DFT results

tetragonal AlInN2 (space group P4/mmm, no. 123) was studied in DFT (PBEsol), where its density equals 6.574 g/cm³, its mean distance to the nearest neighbour equals 2.205 Å, its lattice constant a equals 3.119 Å, its lattice constant c equals 4.410 Å and its mean distance from the Al site to its 6 nearest neighbours equals 2.205 Å. Within HSE06 hybrid DFT, SrTiO3 (space group P4mm) (+1.6% biaxial strain in the (001) plane) is found to have a calculated smallest direct gap of 3.649 eV. When unstrained SrTiO3 (cubic perovskite, Pm-3m) is measured, the smallest direct gap is 3.77 eV (single crystal, 300 K, spectroscopic ellipsometry). Within GLLB-SC, ferroelectric LiNbO3 (space group R3c) (remark: doubtful) is found to have an electron effective mass of 1.67 m_e. Within DFT (PBEsol), rhombohedral CrNbN2 (space group R-3m, no. 166) is found to have a magnetic moment of 0.43 μB/atom. Within DFT (PBEsol), trigonal ScIn2Al3N6 (space group P3m1, no. 156) is found to have a lattice constant a of 3.290 Å, a lattice constant c of 16.30 Å, a density of 4.777 g/cm³ and a mean distance to the nearest neighbour of 1.972 Å. Within PET-OMAD-S (machine-learned potential), cubic MgAg6Cl8 (space group Fm-3m, no. 225) (-1.6% biaxial strain in the (110) plane) is found to have a volume of 21.2 Å³/atom. orthorhombic MgZn2O3 (space group Cmc2_1, no. 36) (+1.5% shear strain between [010] and [100]) was studied in MACE-MPA-0 (machine-learned potential), where its energy relative to the unstrained cell equals 0.354 meV/atom and its shear stress equals 0.614 GPa. trigonal SnGe3C4 (space group P3m1, no. 156) was studied in MACE-MPA-0 (machine-learned potential), where its formation energy equals 0.51 eV/atom. rhombohedral ScAlO3 (space group R3c, no. 161) (-2.4% uniaxial strain along [0001]) was studied in DFT (PBEsol), where its lattice constant a equals 5.092 Å, its lattice constant c equals 12.83 Å, its density equals 4.149 g/cm³, its mean distance to the nearest neighbour equals 1.909 Å, its shortest distance from Sc to its first shell of neighbours equals 2.056 Å and its longest distance from Sc to its first shell of neighbours equals 2.207 Å. Measurements on unstrained ScAlO3 (perovskite, Pnma) find a density of 4.28 g/cm³. A sheet of PbPS3 (+2% biaxial strain in its plane) was studied in DFT (PBEsol), where its ionization potential equals 6.24 eV. Na2TaO3 (space group C2/m) was studied in optB86b-vdW (remark: doubtful: it includes the strain energy of another functional's geometry), where its formation energy equals -2.36 eV/atom. Within DFT-LDA, CoAg2Cu (space group R3m) is found to have a formation energy of 0.28 eV/atom. Cs2PdF6 (space group Fm-3m) (-1% uniaxial strain along [111]) was studied in r2SCAN meta-GGA, where its lattice constant a equals 8.974 Å, its density equals 4.470 g/cm³, its mean distance to the nearest neighbour equals 2.203 Å, its shortest distance from Pd to its first shell of neighbours equals 1.925 Å, its longest distance from Pd to its first shell of neighbours equals 1.925 Å and its mean transverse strain equals 0.318 %. Measurements on unstrained Cs2PdF6 (cubic, Fm-3m) find a = 9 Å (X-ray powder diffraction). Within DFT (PBE), hexagonal WMoSb2 (space group P-6m2, no. 187) (+1.6% biaxial strain in the (10-10) plane, other dimensions held) is found to have a density of states within about 0.2 eV of the Fermi level of 0.551 states/eV per atom, a mean Fermi velocity of 4.775 10⁵ m/s, an energy relative to the unstrained cell of 11.22 meV/atom and a mean in-plane stress, positive in tension of 5.490 GPa. LiLa2TaO6 (space group P21/c) was studied in HSE06@PBE, where its calculated smallest direct gap equals 6.045 eV. Pb2GeSi5 (space group Cmm2) (-0.8% uniaxial strain along [001]) was studied in DFT (PBE), where its calculated band gap equals 0.00 eV. orthorhombic InGaAlN3 (space group Cmc2_1, no. 36) (at 5 GPa) was studied in DFT (PBE), where its calculated smallest direct gap equals 1.586 eV. rhombohedral SnGeSi6 (space group R3m, no. 160) (at 2 GPa) was studied in DFT (PBE), where its lowest optical phonon at the zone centre (negative if imaginary) equals 82.07 cm⁻¹. hexagonal CrFeNi2P2 (space group P-62m, no. 189) (+1.5% biaxial strain in the (0001) plane) was studied in DFT (PBE), where its strain normal to the (0001) plane equals -1.207 %. rhombohedral TiTa2NbCo8 (space group R3m, no. 160) (-0.8% uniaxial strain along [0001]) was studied in r2SCAN+rVV10, where its density of states within about 0.4 eV of the Fermi level equals 1.086 states/eV per atom, its spin polarisation near the Fermi level equals 1.47 % and its largest spin moment on one atom equals 1.459 μB. Within PBE+U, AuVO2 (space group R-3m) is found to have a magnetic moment of 0.27 μB/atom. Within SevenNet-0 (machine-learned potential), cubic Zn3Mn (space group Pm-3m, no. 221) (on the lattice of Ni3Mn) is found to have a shear modulus (Hill average) of 51.05 GPa, a Young's modulus (Hill average) of 143.5 GPa, an elastic constant C11 of 285.2 GPa, an elastic constant C12 of 236.7 GPa, an elastic constant C44 of 83.53 GPa and a Poisson's ratio (Hill average) of 0.405. hexagonal NiSb (-1% uniaxial strain along [0001]) was studied in MACE-MPA-0 (machine-learned potential), where its volume equals 17.7 Å³/atom. When unstrained NiSb (P63/mmc) is measured, the volume is 17.28 Å³/atom (diffraction). orthorhombic V2O5 (space group Pmmn, no. 59) was studied in PBE+D3(BJ), where its formation energy equals -2.25 eV/atom. Experiment gives it a formation enthalpy of -1600 kJ/mol, or -2.3 eV/atom (298 K). Within DFT (PBE), trigonal Ag2CdSn (space group P3m1, no. 156) is found to have a lowest optical phonon at the zone centre (negative if imaginary) of 29.17 cm⁻¹. A sheet of SnSe2 (on the lattice of ZrSe2) was studied in DFT (PBEsol), where its electron affinity equals 5.15 eV. Within RPBE, spinel LiTi2O4 (space group Fd-3m) is found to have a density of states within about 0.4 eV of the Fermi level of 0.368 states/eV per atom. Within DFT (PBEsol), MoGa7 (space group Fm-3m) is found to have a density of states within about 0.2 eV of the Fermi level of 0.702 states/eV per atom. Within MACE-MPA-0 (machine-learned potential), monoclinic TaNbAl6 (space group C2, no. 5) is found to have a bulk modulus of 161 GPa. Within r2SCAN meta-GGA, L12 YIn3 (remark: without LO-TO splitting) is found to have a highest zone-center phonon of 164 cm-1. orthorhombic BiAlPAs (space group Pmm2, no. 25) (at 0.5 GPa) was studied in DFT (PBEsol), where its longest distance from P to its first shell of neighbours equals 2.364 Å and its change in volume equals -0.863 %. Within HSE06 hybrid DFT, tetragonal Ba2AlTaO6 (space group P4/mmm, no. 123) is found to have a calculated smallest direct gap of 2.587 eV.